Calculated properties

Q: What does PBEsol give for Ta2O5 (Pmmn) (+0.75% biaxial strain in the (001) plane)?
A: The strain energy is 2.454 meV/atom and the average in-plane stress (σxx + σyy)/2 (tensile > 0) is 3.865 GPa.

Q: What does PW91 give for cubic double perovskite Cs₂AgInBr₆ (at 4.5 gigapascals)?
A: The theoretical Eg is 0.00 eV.
In the lab, Cs2AgInBr6 (Fm-3m) at ambient pressure shows an optical gap of 2.36 eV (powder, diffuse reflectance).

Task: estimate the r2SCAN result for Ga2NP (P3m1).
Answer: theoretical Eg 0.00 eV

Q: What does PBE give for rhombohedral Sn₂Ge₇Si (#160)?
A: The unit cell dimension a is 4.184 Å, the unit cell dimension c is 51.22 Å, the density is 4.965 g/cm^3 and the nearest-neighbor distance averaged over all atoms is 2.507 Å.

Q: What does PET-OMat-S (machine-learned potential) give for cubic LiInCo₄Se₈ (#216)?
A: The lowest ω_opt(Γ) (< 0 if imaginary) is 80.39 1/cm.

Q: What does PBE+D3(BJ) give for orthorhombic B₆N₅P (#38)?
A: The enthalpy of formation is -0.80 eV/atom.

Task: estimate the PBEsol result for monoclinic HfNb₂TiC₄ (#12).
Answer: enthalpy of formation -0.82 eV/atom

Q: What does LDA give for orthorhombic Se (#55)?
A: The average DOS within approximately ±0.2 eV of the Fermi level is 0.490 states/eV per atom, the isotropic shear modulus μ (Hill approximation) is 19.30 GPa and the Young's modulus E in the Hill approximation is 52.63 GPa.
In the lab, Se (amorphous) shows a Young's modulus of 10 GPa. In the lab, Se (hexagonal, P3121) shows a shear modulus of 9.2 GPa (300 K, Voigt-Reuss-Hill average of measured single-crystal constants).

Task: estimate the PET-OMat-S (machine-learned potential) result for B1 NbC.
Answer: enthalpy of formation -0.52 eV/atom
Experiment gives it a formation enthalpy of -138 kJ/mol (298 K).

Q: What does PBE+D3(BJ) give for orthorhombic Ga₄NPAs₂ (#25)?
A: The average DOS within approximately ±0.2 eV of the Fermi level is 0.193 states/eV per atom.

Task: estimate the RPBE result for CoCu3 (Pmmm) (+3% biaxial strain in the (001) plane).
Answer: average DOS within approximately ±0.2 eV of the Fermi level 0.905 states/eV per atom, average vF 2.887 10⁵ m/s, DOS spin polarization near EF -65.24 % and largest atomic spin magnetic moment 1.528 Bohr magnetons

Task: estimate the SevenNet-l3i5 (machine-learned potential) result for tetragonal PNbS₄ (#82) ((001) biaxial strain, ε = +2%).
Answer: strain energy 1.046 meV/atom and average in-plane stress (σxx + σyy)/2 (tensile > 0) 0.281 GPa

Task: estimate the PBEsol result for orthorhombic Pd₂MnPt₃Ni₂ (#65).
Answer: net spin moment 0.65 Bohr magnetons per atom

Task: estimate the PBE result for orthorhombic SnGeO₄ (#65) (+1.5% uniaxial deformation along [010], cell otherwise fixed).
Answer: nearest-neighbor distance averaged over all atoms 1.956 Å, shortest O nearest-neighbour distance 1.913 Å and longest O bond length in the first coordination shell 2.143 Å

Task: estimate the PET-OMat-S (machine-learned potential) result for hexagonal TaWSe₄ (#187) (remark: doubtful: it includes the strain energy of another functional's geometry).
Answer: enthalpy of formation -0.66 eV/atom

Q: What does PBEsol give for orthorhombic Cd₂ReC₂ (#44)?
A: The enthalpy of formation is 1.08 eV/atom.